DFT results

Calculations on Zr2CoS4 [Cm] with HSEsol yield a maximum spin magnetic moment on a single atom of 1.632 μB.
With TASK, we obtain for a neutral phosphorus-site vacancy (VP) (site 8 of 8) in Al4Ga3InP8 [R3m, #160] (supercell size: 48 atoms) a maximum spin magnetic moment on a single atom of 0.125 μB.
Calculations on Cs2F6FeRb [Fm-3m, #225] with DFT-LDA yield a maximum spin magnetic moment on a single atom of 4.277 μB.
With hybrid DFT (HSE06), we obtain for a neutral chromium-site vacancy (VCr) in Cr2NPtW [P4/mmm, #123] (supercell size: 40 atoms) a maximum spin magnetic moment on a single atom of 2.774 μB.
Calculations on CrITe2 [C2/m, #12] with r2SCAN+rVV10 yield a maximum spin magnetic moment on a single atom of 3.328 μB.
Calculations on cubic perovskite FeO3Sr with HISS yield a maximum spin magnetic moment on a single atom of 3.703 μB. Experimentally, FeO3Sr (Pm-3m) has an ordered moment of 2.96 μB (cubic perovskite, single crystal, for Fe, 2 K, single-crystal neutron diffraction).
Calculations on Nb substituting for Ga in alpha-Ga2O3 [R-3c] (1 in 16) with DFT (r2SCAN) (remark: doubtful) yield a maximum spin magnetic moment on a single atom of 1.088 μB.
Calculations on an aluminum dopant on a manganese site (AlMn) in AsCsMn [P4/nmm, #129] (site fraction 1/8) with DFT (r2SCAN) yield a maximum spin magnetic moment on a single atom of 4.194 μB.
With PBEsol+SOC, we obtain for Mg16PSe15 [Imm2, #44] a maximum spin magnetic moment on a single atom of 0.294 μB and a maximum absolute local orbital moment of 0.001 μB.
Calculations on Ni2SiO4 [Fd-3m] with BEEF-vdW yield a maximum spin magnetic moment on a single atom of 1.578 μB. When Ni2SiO4 (Pnma) is measured, the ordered moment is 2.08 μB (for Ni, the larger of two sites' moments, at 2 K, by neutron diffraction, on a powder).
Calculations on HfIn2MnO6 [R3, #146] with MVS yield a maximum spin magnetic moment on a single atom of 4.552 μB.
Calculations on the (110) surface of Ag2Cr2SnS6 [C2/m] (10.3 Å film) with TASK yield a maximum spin magnetic moment on a single atom of 3.300 μB.